## GaAuPAs (space group No. 25)
r2SCAN results
density of states within about 0.2 eV of the Fermi level: 0.327 states/eV per atom
mean Fermi velocity: 7.317 10⁵ m/s

## PtRu$_{3}$ (space group No. 25)
r2SCAN results
density of states within about 0.2 eV of the Fermi level: 1.064 states/eV per atom
mean Fermi velocity: 3.902 10⁵ m/s

## WC-type NbN
PBEsol results
lattice constant a: 2.929 Å
lattice constant c: 2.851 Å
density: 8.380 g/cm³
mean distance to the nearest neighbour: 2.212 Å
shortest distance from N to its first shell of neighbours: 2.212 Å
longest distance from N to its first shell of neighbours: 2.212 Å
lab value: a = 2.95 Å (WC type, Nb-rich limit of homogeneity range); NbN (phase not stated): density = 8470 kg/m³

## ZnHfO3 (space group R3c)
PBEsol results
computed band gap: 3.6 eV

## ordered Sn$_{1.5}$Ge$_{0.5}$C (space group No. 44)
PET-OMat-S (machine-learned potential) results
lowest optical phonon at the zone centre (negative if imaginary): 70.54 cm⁻¹

## epsilon-Fe$_{3}$N
PBE results
volume: 10 Å³/atom
lab value: volume = 10.58 Å³/atom (diffraction)

## delta-TaN
r2SCAN results
remark: doubtful
density of states within about 0.2 eV of the Fermi level: 0.366 states/eV per atom

## In$_{5}$Ba$_{6}$N (space group No. 167), biaxial ε$_{∥}$ = -3.6%, (11-20) plane
PBE results
lattice constant c: 43.06 Å
density: 5.514 g/cm³
mean distance to the nearest neighbour: 2.872 Å
shortest distance from N to its first shell of neighbours: 2.714 Å
longest distance from N to its first shell of neighbours: 2.808 Å
strain normal to the (11-20) plane: 3.527 %
lab value: unstrained In5Ba6N (R-3c): a = 8.234, c = 44.12 Å (293 K, diffraction)

## HfSrO$_{2}$ (space group No. 160)
MACE-MPA-0 (machine-learned potential) results
volume: 18 Å³/atom

## Mg4Se3Te (space group Cm)
PBEsol results
volume: 28 Å³/atom

## Mn$_{3}$Cs$_{2}$GeF$_{12}$ (space group No. 166)
PBE+U results
largest spin moment on one atom: 4.670 μB

## AlTaO4 (space group P-4m2), at 4 GPa
PBEsol results
volume: 10 Å³/atom
lab value: AlTaO4 (C2/m) at ambient pressure: volume = 11.73 Å³/atom (diffraction)

## Ni$_{5}$Fe$_{2}$ (space group No. 12), biaxial ε$_{∥}$ = +1.5%, (001) plane
MEAM (force field) results
volume: 11 Å³/atom

## Sn$_{3}$CdO$_{4}$ (space group No. 99), in the unit cell of MgSn$_{3}$O$_{4}$
optB88-vdW results
hole mass (harmonic mean over directions): 0.896 m_e

## HfWTi2Si4 (space group Pm), +2% uniaxial strain along [010], other dimensions held
PET-OMAD-S (machine-learned potential) results
energy relative to the unstrained cell: 4.922 meV/atom
uniaxial stress, positive in tension: 4.920 GPa

## TiLi$_{8}$O$_{6}$ (space group No. 185)
MACE-MPA-0 (machine-learned potential) results
volume: 10 Å³/atom

## 2H-WSe2 (space group P63/mmc), +1% biaxial strain in the (0001) plane
PBE+D3(BJ) results
volume: 20 Å³/atom
lab value: unstrained WSe2 (P63/mmc): volume = 20.26 Å³/atom (diffraction)

## ordered Hf$_{0.25}$Ti$_{0.75}$O$_{2}$ (space group No. 47)
PBEsol results
volume: 11 Å³/atom

## In7P5As2 (space group C2), C2 order with 48% unlike pairs
PBEsol results
remark: doubtful: the gap is so narrow that the bands may be inverted
mean electron mass: 0.02 m_e

## Mn$_{5}$SbO$_{12}$ (space group No. 12), biaxial ε$_{∥}$ = +3.6%, (001) plane
PBE+D3(BJ) results
longest distance from O to its first shell of neighbours: 2.070 Å
strain normal to the (001) plane: -3.288 %

## ordered In$_{0.5}$Ga$_{0.5}$Se (space group No. 187)
optB88-vdW results
volume: 28 Å³/atom

## TiTa$_{2}$Si$_{6}$ (space group No. 21)
PBEsol results
density: 7.539 g/cm³
mean distance to the nearest neighbour: 2.554 Å
lattice constant a: 4.729 Å
lattice constant b: 8.220 Å
lattice constant c: 6.554 Å
mean distance from the Ti site to its 10 nearest neighbours: 2.667 Å

## ordered Ga$_{0.75}$Al$_{0.25}$P (space group No. 25)
HSE06@PBE results
computed smallest direct gap: 2.348 eV

## goethite (HFeO2) (space group Pnma), +1.5% biaxial strain in the (001) plane, other dimensions held
PBE results
remark: not the ground state; doubtful
density of states within about 0.4 eV of the Fermi level: 0.658 states/eV per atom
spin polarisation near the Fermi level: -18.97 %
energy relative to the unstrained cell: 1.205 meV/atom